DFT results

## orthorhombic Al2InP2N [Imm2]
CAM-B3LYP results
calculated Eg: 4.60 eV

## tetragonal Pt5PdCo2 [I4/mmm], +2.4% uniaxial strain along [001]
AM05 results
calculated Eg: 0.00 eV

## monoclinic BiLaLi2Se2S2 [P2/m]
r2SCAN results
calculated Eg: 1.72 eV

## orthorhombic ZnLiFrTeSe [C2221]
HSE06 results
calculated Eg: 2.46 eV

## tetragonal SnAg2MgSe4 [I-42m], -0.5% biaxial strain in the (100) plane
HSEsol results
calculated Eg: 0.97 eV

## monoclinic Co3Fe6SiGe2 [C2/m]
HSE12s results
calculated Eg: 0.00 eV

## rhombohedral VNa3H6 [R-3]
HSE06 results
remark: doubtful: the run may have ended in a false, metastable or unconverged electronic or spin state
calculated Eg: 0.00 eV

## Na3VO4 [I-42m]
r²SCANh results
calculated Eg: 5.24 eV

## Hg3ZnTe4 [Amm2], at 1 GPa
HSE12 results
calculated Eg: 0.70 eV

## CoSi2 [I4/mcm]
HSE06 results
calculated Eg: 0.00 eV

## Cd2HgSeS2 [Imm2]
PBEsol results
remark: doubtful: it relaxed to a cell whose proportions differ from the given one's by over 8%
calculated Eg: 0.19 eV

## monoclinic Ca2Ba2Li4SbAs3 [Cm]
HSE06 results
calculated Eg: 1.13 eV

## monoclinic ZrLaBa2O6 [C2/m], at 12 GPa
r2SCAN results
calculated Eg: 0.00 eV

## orthorhombic CaK2H3F [Immm], +0.5% biaxial strain in the (001) plane
r2SCAN results
calculated Eg: 3.76 eV

## orthorhombic FeMn [Pmmn]
WC results
calculated Eg: 0.00 eV

## hexagonal SnAuLi [P63/mmc]
HSE06 results
calculated Eg: 0.00 eV

## rhombohedral As2Se3 [R-3m], +2.4% biaxial strain in the (0001) plane
N12-SX results
calculated Eg: 0.65 eV
observed: unstrained As2Se3 (amorphous): optical gap = 1.8 eV (300 K, optical absorption)

## fluorite-type Sn2Pt [Fm-3m], +2% biaxial strain in the (111) plane, other dimensions held
HSE06 results
calculated Eg: 0.00 eV

## Ti2AlN [P63/mmc], +3.38% shear strain between [0001] and [11-20]
HSE06 results
calculated Eg: 0.00 eV
observed: unstrained Ti2AlN (MAX phase, P63/mmc): band gap = 0 eV (a metal, no gap)

## Al2TaNbSe8 [Immm]
HSE06 results
calculated Eg: 0.00 eV

## tetragonal AlZn2V [P4/mmm], on the lattice of NbZn2Al
r2SCAN results
calculated Eg: 0.00 eV

## tetragonal GeC [P42/mnm]
r2SCAN results
calculated Eg: 2.49 eV

## InGa3P3As [R3m], on the lattice of InGa3P3Sb
HSE12s results
calculated Eg: 0.79 eV

## hexagonal NiPtCo4 [P6/mmm]
r²SCAN+rVV10 results
calculated Eg: 0.00 eV

## monoclinic KSbS2 [C2/c], +1.5% uniaxial strain along [010], other dimensions held
LDA results
calculated Eg: 1.45 eV
observed: unstrained KSbS2 (C2/c): band gap = 1.67 eV (polycrystal, 300 K, database entry flagged as not calculated)

## tetragonal ZnRh4Mg2Si [P4/mmm]
vdW-DF3-opt2 results
calculated Eg: 0.00 eV

## GaAlN2 [P3m1], +2.4% biaxial strain in the (10-10) plane
PBEsol results
calculated Eg: 2.38 eV

## monoclinic Bi2Te2O7 [C2/m], +2% uniaxial strain along [100]
DSH results
calculated Eg: 4.52 eV

## monoclinic ZnCaBaCs2Se4 [Cm], +1% biaxial strain in the (010) plane
BEEF-vdW results
calculated Eg: 1.54 eV

## In4AlAs5 [I-4m2]
HSE06 results
calculated Eg: 0.75 eV

## monoclinic CsFr2I3Cl6 [C2/m]
HSE06 results
calculated Eg: 3.55 eV

## orthorhombic SnCSi [Imm2], -1.2% biaxial strain in the (001) plane
r²SCAN+SOC results
calculated Eg: 0.00 eV